DFT results

LaTiSbS6 (Cmc21), no spin by r2SCAN+rVV10 => energy of formation -1.2 eV/atom
copper indium oxide (Cu$_{3}$InO$_{3}$) (P6$_{3}$/mmc) by r²SCAN => net moment 0.0 μB/atom
zinc titanium molybdenum nitride (Zn$_{2}$TiMoN$_{4}$) (P3m1) by r²SCAN => density 6.48 g/cm³, cohesive energy 4.71 eV/atom, states at Fermi level 0.259 per eV per atom
KCuCl3 (Ibam) by r2SCAN+U => volume 24 Å³/atom; vs observed: KCuCl3 (P21/c): volume = 24.06 Å³/atom (diffraction)